LuMoO4 (space group C2/c) / HSE06 / volume: 11.7 Å³/atom
Hf4Zr3N8 (space group C2/m) / r2SCAN / density: 9.83 g/cm³ / energy above competing phases: 32 meV/atom / cohesive energy: 7.28 eV/atom / states at Fermi level: 0.21 per eV per atom
imiterite (Ag2HgS2), (011) slab / r2SCAN+rVV10 / surface energy: 0.48 J/m2
FeBe3 (space group Pm-3m) / r2SCAN / bulk modulus: 153 GPa
CrCo6Ga5 (space group P-3m1) / r2SCAN / magnetic moment: 0.00 μB/atom
3C-silicon carbide (space group F-43m), (331) slab / r2SCAN (remark: may be polar) / surface energy: 3.73 J/m2 [observed: SiC (hexagonal, P63mc): mean surface energy = 3 J/m²]
Cs2PtS2 (space group Immm) / Boltzmann equation in r2SCAN+rVV10 / share of the lattice thermal conductivity that is tunnelling between modes at 300 K by the Boltzmann equation in r2SCAN: 1.38 % / ratio of the best direction's lattice thermal conductivity to the worst's at 300 K by the Boltzmann equation in r2SCAN: 4.98 / lattice thermal conductivity in its worst direction at 300 K by the Boltzmann equation in r2SCAN: 2.01 W/(m K) / mean width of the phonons, as a share of their frequency, at 300 K by the Boltzmann equation in r2SCAN: 1.71 % / mean lattice thermal conductivity at 300 K by the Boltzmann equation in r2SCAN: 4.76 W/(m K)
orthorhombic CuS (space group Cmcm) / r2SCAN+rVV10 / lowest optical vibration at Γ: 19 cm⁻¹ / highest vibration at Γ, without the longitudinal shift: 454 cm⁻¹ [observed: CuS (P63/mmc): highest zone-centre phonon = 475 cm⁻¹ (film, Raman spectroscopy)]
Sr2Ga2O5 (space group Pbca) / r2SCANh / calculated least direct gap: 4.66 eV / calculated band gap with spin-orbit coupling: 4.66 eV / density: 5.11 g/cm³ / energy above competing phases: -1 meV/atom
Tc2MnGe (space group Fm-3m) / r2SCAN / density: 9.96 g/cm³ / energy above competing phases: -90 meV/atom / cohesive energy: 5.11 eV/atom / states at Fermi level: 0.53 per eV per atom
aluminum telluride (Al2Te3) (space group Cc), carriers: holes / PBEsol, with HSE06's band energies / hole mobility from full matrix elements, along the best axis: 180 cm²/(V s) / weighted hole mobility, the mobility times the density-of-states mass to the power 3/2: 49 cm²/(V s) / momentum relaxation time of holes: 29 fs / size of the Seebeck coefficient with 10¹⁸ holes per cm³, by that model: 400 μV/K / acoustic phonons' share of the holes' resistance, to the nearest 5%: 10 % / holes' density-of-states mass on HSE06's bands: 0.62 mₑ
PrY3S6 (space group P21/m) / r2SCAN+rVV10 / density: 4.21 g/cm³ / energy above competing phases: -10 meV/atom